DSH predicts that MgSiN₂ in Cm, no. 8 has a calculated band gap of 4.7 eV. Measurements on MgSiN2 (wurtzite-type superstructure, orthorhombic, Pna21) find a band gap of 5.6 eV (powder, X-ray absorption and emission spectroscopy).
MS1 predicts that Ir₂CoNi in I-4m2, no. 119 (remark: doubtful: it includes the strain energy of another functional's geometry) has a formation energy of 0.0 eV per atom.
hybrid DFT (HSE06) gives Y₂ScGaC in P4/mmm, no. 123 a density of states within about 0.4 eV of the Fermi level of 0.170 states/eV per atom.
r2SCAN+rVV10 predicts that Y₂NiRh in Pmmn, no. 59 (SL with (m, n) = (2, 2)) has a volume of 21 Å³ per atom.
DFT (r2SCAN) gives BaCa2Zn2In2 in R-3m a density of states within about 0.4 eV of the Fermi level of 0.433 states/eV per atom.
DFT (PBEsol) predicts that Ta₃Ti₃Ge₂ in R-3, no. 148 (SL with (m, n) = (2, 2)) has a volume of 16 Å³ per atom.
DFT (PBEsol) gives CoAlGe in Pnma a calculated band gap of 0.0 eV.
DFT (PBEsol) gives Be₄CoAl in F-43m, no. 216 a volume of 9 Å³ per atom.
PET-OMat-S (machine-learned potential) gives Cr₅Ge in Cmmm, no. 65 a volume of 12 Å³ per atom.
EAM (force field) predicts that Co₄PdPtNi₆ in P3m1, no. 156 (SL with (m, n) = (1, 1)) has an elastic constant C44 of 57.69 GPa, a Poisson's ratio (Hill average) of 0.337, a longitudinal speed of sound in a polycrystal of 4.971 km/s, a transverse speed of sound in a polycrystal of 2.468 km/s and an elastic Debye temperature of 363.1 K.
r2SCAN+rVV10 gives Hf₃Ru₂Ir in P4/mmm, no. 123 a density of states within about 0.4 eV of the Fermi level of 0.531 states/eV per atom.
DFT (r2SCAN) predicts that Hf₂Ru in P4/mmm, no. 123 has a volume of 18 Å³ per atom.